Calculated properties

Calculations on triclinic ordered HgSn0.5Ge0.5As0.5P1.5 (#1) with GGA-PBEsol yield an energy of mixing ΔE_mix (reference states: Hg2SnGeAs4 and Hg2SnGeP4, both in space group I-4) of 2.569 meV per atom.
With SevenNet-l3i5 (machine-learned potential), we obtain for TiMnRh2 (P4/mmm) a single-crystal elastic constant C44 of 59.43 GPa, a polycrystalline Poisson's ratio ν (Hill average) of 0.409, an isotropic aggregate V_P of 5.652 km/s, a transverse acoustic velocity v_T in polycrystalline form of 2.218 km/s and a Debye characteristic temperature from elastic data of 305.8 K.
With DFT-LDA, we obtain for Mg substituting for In in BaInBi4 (F-43m) (1 in 4) (remark: doubtful) a DOS near E_F (about ±0.4 eV) of 0.605 states/eV per atom.
Calculations on the (10-10) surface of NiCu2Zn3 (P-3m1) (10.6 Å film) with r²SCAN (remark: doubtful) yield a DOS near E_F (about ±0.2 eV) of 0.370 states/eV per atom.
Calculations on Te substituting for Sn in α-SnO (P4/nmm) (1 in 16) with mBEEF yield a DOS near E_F (about ±0.4 eV) of 0.055 states/eV per atom.
With r²SCAN, we obtain for the (010) surface plane of monoclinic Pd7In3 (#12) (8.2 Å slab) a specific surface energy of 1.42 J/m^2.
Calculations on GaAl5N5P (R3) with WC yield a theoretical largest E_g near the Fermi energy of 2.147 eV and a theoretical E_gap (HOMO-LUMO) of 2.147 eV.
Calculations on Cs2InCl5 (I4mm) with HSE yield an average volume per atom of 38.0 Å^3/atom.
With PBEsol+SOC, we obtain for the (010) surface of HoH2O2Cl (P21/m) (3.6 Å film) an E_vac − E_VBM of 5.74 eV.
With r²SCAN, we obtain for the (001) surface plane of monoclinic Bi2Te2Se (#11) (11.9 Å slab) a CBM depth below vacuum of 3.93 eV.
Calculations on a V_Pb^{×} center in trigonal PbSnS2 (#156) (supercell of 36 atoms) with rVV10 yield a DOS near E_F (about ±0.4 eV) of 0.292 states/eV per atom.
With PET-OMAD-S (machine-learned potential), we obtain for Al5NAs3Sb (Cm) a Voigt–Reuss–Hill shear modulus of 39.70 GPa, a polycrystalline Young's modulus (Hill) of 100.9 GPa, a polycrystalline Poisson's ratio ν (Hill average) of 0.270, an isotropic aggregate V_P of 5.628 km/s, a transverse acoustic velocity v_T in polycrystalline form of 3.158 km/s and a Debye characteristic temperature from elastic data of 381.3 K.
Calculations on cubic Ni6InGaN (#216) with DFT-LDA yield a DOS near E_F (about ±0.4 eV) of 0.644 states/eV per atom.
Calculations on the (100) surface plane of tetragonal Ti4Nb4Zn (#139) (14.0 Å slab) with GGA-PBEsol yield a work function Φ of 3.63 eV.
With r²SCAN, we obtain for tetragonal Ag2CuGa2 (#107) an average volume per atom of 15.8 Å^3/atom.
With PET-OMat-S (machine-learned potential), we obtain for tetragonal Cu2NiSn (#129) an average volume per atom of 13.9 Å^3/atom. In experiments on Cu2NiSn (Fm-3m), the volume is 13.26 Å³/atom (diffraction).